Q: What does r2SCAN+D3(BJ)+SOC give for W2Mo3 (space group I4/mmm)?
A: The computed electronic band gap is 0.0 eV.

Task: estimate the LAK result for HgMg3Te4 (space group P-43m).
Answer: computed electronic band gap 1.7 eV

Q: What does HISS give for PtTe2 (space group P-3m1)?
A: The computed electronic band gap is 0.0 eV.
Experimentally, PtTe2 (1T monolayer, P-3m1) has a band gap of 0.51 eV (monolayer, film, scanning tunneling spectroscopy).

Q: What does rMS-RPBEl give for Pb2VBr6 (space group C2/m)?
A: The computed electronic band gap is 1.3 eV.

Task: estimate the r2SCAN+rVV10 result for PdLa2Te (space group R-3m).
Answer: computed electronic band gap 0.0 eV

Task: estimate the HSE06 result for ZrTiN2 (space group R-3m).
Answer: computed electronic band gap 0.0 eV

Q: What does HSE12 give for Cu (+1.5% biaxial strain in the (110) plane)?
A: The computed electronic band gap is 0.0 eV.
Experimentally, unstrained Cu (Fm-3m) has a band gap of 0 eV (a metal, no gap).

Q: What does HSE12s give for BeZn4SSe4 (space group R3m)?
A: The computed electronic band gap is 2.9 eV.

Task: estimate the r²SCAN result for MoWGe2Si2 (space group Cm).
Answer: computed electronic band gap 0.0 eV

Q: What does OFR2 give for Sc2TeS (space group P63/mmc) (-1.2% biaxial strain in the (0001) plane)?
A: The computed electronic band gap is 0.0 eV.

Task: estimate the HSE06 result for rhombohedral perovskite AlBiO3 (+1.6% biaxial strain in the (11-20) plane).
Answer: computed electronic band gap 4.2 eV

Task: estimate the HSE06 result for Al4BNAs4 (space group R3m).
Answer: computed electronic band gap 0.4 eV

Task: estimate the DSH result for zinc blende BAs (+2% uniaxial strain along [001]).
Answer: computed electronic band gap 1.7 eV
Experimentally, unstrained BAs (cubic (zinc blende), F-43m) has a band gap of 1.82 eV (single crystal, 300 K, UV-visible absorption).

Task: estimate the LDA result for Al3Ga2InSb6 (space group P3m1) (-1% biaxial strain in the (11-20) plane) (remark: doubtful: the gap is so narrow that the bands may be crossed or inverted).
Answer: computed electronic band gap 0.1 eV

Q: What does HSE06 give for Ag3Cd2Sr (space group P6/mmm)?
A: The computed electronic band gap is 0.0 eV.

Task: estimate the HSE06 result for WRb2OCl5 (space group I4mm) (+1.5% uniaxial strain along [001], other dimensions held).
Answer: computed electronic band gap 0.0 eV

Task: estimate the B3LYP result for F (space group R-3m).
Answer: computed electronic band gap 6.1 eV

Q: What does HSE06+D3(BJ) give for ZnKCl3 (space group Cmc21)?
A: The computed electronic band gap is 5.4 eV.

Q: What does BEEF-vdW give for PtBa3O4 (space group I4/mmm) (-0.5% biaxial strain in the (001) plane)?
A: The computed electronic band gap is 1.9 eV.

Q: What does r²SCAN give for In4HgAs4S (space group R3m) (remark: doubtful: the gap is so narrow that the bands may be crossed or inverted)?
A: The computed electronic band gap is 0.0 eV.

Task: estimate the mTASK result for CuF3 (space group C2/m) (-0.8% biaxial strain in the (001) plane).
Answer: computed electronic band gap 2.1 eV

Q: What does BLYP give for ZnHg3Se2Te2 (space group R3m)?
A: The computed electronic band gap is 0.0 eV.

Task: estimate the HSE06 result for Al3NiIr2Ti3 (space group P-62m) (+3% biaxial strain in the (0001) plane).
Answer: computed electronic band gap 0.0 eV

Task: estimate the SCAN result for AlTe (space group Fm-3m).
Answer: computed electronic band gap 0.0 eV